Simulation summary

PET-OMAD-S (machine-learned potential) run on Nb3VC3Si (P3m1, No. 156) finished: elastic constant C44 = 176.5 GPa, Poisson's ratio (Hill average) = 0.265, longitudinal speed of sound in a polycrystal = 7.535 km/s, transverse speed of sound in a polycrystal = 4.258 km/s, elastic Debye temperature = 620.4 K
MACE-MPA-0 (machine-learned potential) run on Ga3AlN3Sb (P3m1, No. 156) finished: elastic constant C44 = 11.43 GPa
PET-MAD-S 1.6+D3(BJ) (machine-learned potential) run on PbSrF2I2 (R-3m, No. 166) finished: elastic constant C44 = 1.81 GPa, Poisson's ratio (Hill average) = 0.339
MACE-MPA-0+D3(BJ) (machine-learned potential) run on Na4Cl3Br (I4/mmm) finished: elastic constant C44 = 12.09 GPa, Poisson's ratio (Hill average) = 0.230, longitudinal speed of sound in a polycrystal = 4.178 km/s, transverse speed of sound in a polycrystal = 2.472 km/s, elastic Debye temperature = 287.4 K
MACE-MPA-0 (machine-learned potential) run on barium lead titanium oxide Ba2PbTiO6 (P4/mmm, No. 123) finished: elastic constant C44 = 66.12 GPa
DFT (PBE) run on CsCl-type YZn finished: elastic constant C44 = 43.30 GPa, Poisson's ratio (Hill average) = 0.268, longitudinal speed of sound in a polycrystal = 4.325 km/s, transverse speed of sound in a polycrystal = 2.436 km/s, elastic Debye temperature = 283.9 K; vs experimental value: C44 = 47.3 GPa (single crystal, single-crystal measurement), Debye temperature = 306.8 K (single crystal, from elastic constants, single-crystal elastic constants)
EAM (force field) run on intermetallic FeCoNiPt (P4/mmm, No. 123) finished: elastic constant C44 = 102.2 GPa, Poisson's ratio (Hill average) = 0.373, longitudinal speed of sound in a polycrystal = 4.345 km/s, transverse speed of sound in a polycrystal = 1.956 km/s, elastic Debye temperature = 288.0 K
SevenNet-l3i5 (machine-learned potential) run on strontium hafnium lead oxide Sr2HfPbO6 (P4/mmm, No. 123) finished: elastic constant C44 = 56.04 GPa, Poisson's ratio (Hill average) = 0.267, longitudinal speed of sound in a polycrystal = 5.599 km/s, transverse speed of sound in a polycrystal = 3.158 km/s, elastic Debye temperature = 424.9 K
PET-OMAD-S (machine-learned potential) run on BeCd2Se2Te (P3m1, No. 156) finished: elastic constant C44 = 16.70 GPa, Poisson's ratio (Hill average) = 0.335, longitudinal speed of sound in a polycrystal = 3.775 km/s, transverse speed of sound in a polycrystal = 1.881 km/s, elastic Debye temperature = 212.0 K
DFT (LDA) run on CsCl-type ScCd finished: elastic constant C44 = 67.23 GPa, Poisson's ratio (Hill average) = 0.312, longitudinal speed of sound in a polycrystal = 4.586 km/s, transverse speed of sound in a polycrystal = 2.399 km/s, elastic Debye temperature = 293.1 K
PET-MAD-S 1.6 (machine-learned potential) run on PbSiCSn (P3m1, No. 156) finished: elastic constant C44 = 3.16 GPa
DFT (PBE) run on magnesium hafnium nitride Mg4HfN4 (P-43m, No. 215) finished: elastic constant C44 = 71.73 GPa, Poisson's ratio (Hill average) = 0.260, longitudinal speed of sound in a polycrystal = 7.056 km/s, transverse speed of sound in a polycrystal = 4.018 km/s, elastic Debye temperature = 562.1 K
DFT (PBEsol) run on Au (Fm-3m, No. 225) finished: elastic constant C44 = 35.45 GPa, Poisson's ratio (Hill average) = 0.435, longitudinal speed of sound in a polycrystal = 3.289 km/s, transverse speed of sound in a polycrystal = 1.113 km/s, elastic Debye temperature = 146.7 K; vs experimental value: C44 = 42.4 GPa (single crystal, 300 K), Poisson's ratio = 0.42 (hard drawn), longitudinal speed of sound = 3.24 km/s (polycrystal, 295 K), transverse speed of sound = 1.2 km/s (approximate), Debye temperature = 175 K (from electrical resistivity)
GFN1-xTB (tight binding) run on rhodium cobalt silicide RhCo3Si4 (R3, No. 146) finished: elastic constant C44 = 71.42 GPa, Poisson's ratio (Hill average) = 0.336, longitudinal speed of sound in a polycrystal = 6.300 km/s, transverse speed of sound in a polycrystal = 3.130 km/s, elastic Debye temperature = 454.2 K
PET-MAD-S 1.6 (machine-learned potential) run on lithium gallium sulfide LiGaS2 (P3m1, No. 156) finished: elastic constant C44 = 13.66 GPa
MACE-MPA-0 (machine-learned potential) run on hafnium tin telluride HfSnTe4 (I-4, No. 82) finished: elastic constant C44 = 7.48 GPa, Poisson's ratio (Hill average) = 0.227, longitudinal speed of sound in a polycrystal = 1.823 km/s, transverse speed of sound in a polycrystal = 1.083 km/s, elastic Debye temperature = 104.8 K
DFT (LDA) run on CuBiPCl (P3m1, No. 156) (remark: doubtful: the cell is unstable against strain in DFT) finished: elastic constant C44 = 16.05 GPa, Poisson's ratio (Hill average) = 0.363
PET-OMat-S (machine-learned potential) run on intermetallic IrRhCu6 (P-6m2, No. 187) finished: elastic constant C44 = 43.58 GPa
PET-OMAD-S (machine-learned potential) run on WC-type VN finished: elastic constant C44 = 244.7 GPa
PET-OMat-S (machine-learned potential) run on cobalt platinum telluride CoPtTe2 (P-3m1, No. 164) finished: elastic constant C44 = 16.89 GPa, Poisson's ratio (Hill average) = 0.388, longitudinal speed of sound in a polycrystal = 3.600 km/s, transverse speed of sound in a polycrystal = 1.543 km/s, elastic Debye temperature = 191.5 K
MACE-MPA-0 (machine-learned potential) run on Si2CGe (P-4m2, No. 115) (remark: doubtful: it relaxed to a cell whose proportions differ from the given one's by over 8%) finished: elastic constant C44 = 52.79 GPa, Poisson's ratio (Hill average) = 0.324, Vickers hardness (empirical estimate) = 6.666 GPa
MACE-MPA-0 (machine-learned potential) run on Ba2SbTaO6 (P4/mmm, No. 123) finished: elastic constant C44 = 41.71 GPa, Poisson's ratio (Hill average) = 0.289, longitudinal speed of sound in a polycrystal = 5.062 km/s, transverse speed of sound in a polycrystal = 2.757 km/s, elastic Debye temperature = 366.2 K
LAK run on cubic perovskite SrHfS3 finished: elastic constant C44 = 33.58 GPa, Poisson's ratio (Hill average) = 0.281, longitudinal speed of sound in a polycrystal = 5.349 km/s, transverse speed of sound in a polycrystal = 2.954 km/s, elastic Debye temperature = 336.2 K
SevenNet-l3i5 (machine-learned potential) run on indium aluminum oxide InAlO3 (R32, No. 155) finished: elastic constant C44 = 77.98 GPa, Poisson's ratio (Hill average) = 0.307, longitudinal speed of sound in a polycrystal = 7.215 km/s, transverse speed of sound in a polycrystal = 3.808 km/s, elastic Debye temperature = 571.6 K